| Compound | Space group | Case | Theory | Result | measured |
|---|---|---|---|---|---|
| Si3N4 | P6/m | - | HSE06 | calculated energy band gap 4.44 eV | Si3N4 (amorphous): band gap = 5.0 eV (298 K) |
| orthorhombic BeB2ON2 | Cmc21, #36 | - | a fit to the RPA's screening (on r²SCAN's bands) | screening wavenumber 1.60 Å⁻¹ | - |
| trigonal PbInTa2Hf4B8 | P3m1, #156 | - | r²SCAN | theoretical density 11.92 g/cc; formation energy with respect to competing phases 96 meV atom⁻¹; energy of cohesion 6.78 eV per atom; DOS(EF) 0.21 per eV per atom | - |
| Mg2CuSi | P63/mmc | - | optB88-vdW | volume per atom 18.2 Å3/atom | - |
| ZnSc3InGa4TiO15 | C2 | - | an optimally tuned hybrid (PBE-based) | SR exact-exchange weight from optimal tuning 28.7 %; WF spread Ω for the orbital used to tune the hybrid 0.93 Å² | - |
| PdHfTi2S6 | P312 | (0001) surface | r²SCAN | specific surface energy 0.32 J m⁻² | - |
| CrB2 | I41/amd | - | r²SCAN | modulus of rigidity 197 GPa; E 472 GPa | CrB2 (P6/mmm): shear modulus = 175 GPa (single crystal, 300 K, rectangular parallelepiped resonance), Young's modulus = 540 GPa |
| cubic Tl7La | Fm-3m, #225 | - | r²SCAN | modulus of rigidity 14 GPa; E 38 GPa | - |
| monoclinic Zn7Fe40Ti | Cm, #8 | - | r²SCAN | volume per atom 12.1 Å3/atom | - |
| tetragonal Cd2Hg2MgSe5 | I-4m2, #119 | - | r²SCAN+rVV10 | theoretical density 6.17 g/cc; formation energy with respect to competing phases 19 meV atom⁻¹; energy of cohesion 2.61 eV per atom | - |
| trigonal V6C5 | P3112, #151 | - | r²SCAN | formation energy per atom -0.66 eV per atom | - |
| cubic Co2ScSb | Fm-3m, #225 | - | r²SCAN | formation energy per atom -0.42 eV per atom | - |
| tetragonal GaCoNb4 (111) surface | P4/mcc, #124 | no spin | r²SCAN | E_vac − EF 3.99 eV | - |
| Ho3Ni6Si2 | Im-3m | - | r²SCAN | modulus of rigidity 78 GPa; E 195 GPa | - |
| tetragonal MoNbO4 | I41md, #109 | - | r²SCAN | volume per atom 11.4 Å3/atom | - |
| monoclinic diphosphorus pentoxide (P2O5) | C2/c, #15 | - | r²SCAN | formation energy per atom -2.06 eV per atom | P2O5 (phase not stated): formation enthalpy = -1530 kJ/mol (293 K) |